DFT results

Q: What does r2SCAN give for orthorhombic Sc3In2YN6 (space group Amm2)?
A: The volume is 12.4 A^3/atom.

Task: estimate the HSE06 result for antifluorite lithium oxide.
Answer: volume 7.9 A^3/atom
Experiment gives Li2O (Fm-3m) a volume of 8.23 Å³/atom (diffraction).

Task: estimate the SevenNet-l3i5 (machine-learned potential) result for tetragonal TiAl2Si (space group I4/mmm) (remark: without LO-TO splitting).
Answer: highest optical phonon frequency at Γ 345 cm^-1

Q: What does SCAN+rVV10 give for RbIn2TlSe4 (space group P-6m2) (+1% biaxial strain in the (10-10) plane)?
A: The volume is 27.8 A^3/atom.

Task: estimate the PBEsol result for Na2YBiTe3Se (space group Pm) (-1% biaxial strain in the (010) plane).
Answer: calculated E_g 1.53 eV

Task: estimate the PBEsol result for rhombohedral InAl4PAs4 (space group R3m) (+1.5% strain along [0001], no Poisson relaxation).
Answer: calculated direct gap E_g,dir 0.891 eV

Task: estimate the HSE06 result for orthorhombic CaLaNi2Si4 (space group Amm2) (ε_biax = +3% in the (100) plane, all other strains zero).
Answer: calculated E_g 0.00 eV

Task: estimate the PBEsol result for tetragonal BiSeO (space group I4/mmm) (remark: doubtful: the gap is so narrow that the bands may be inverted).
Answer: electron band mass 0.25 m0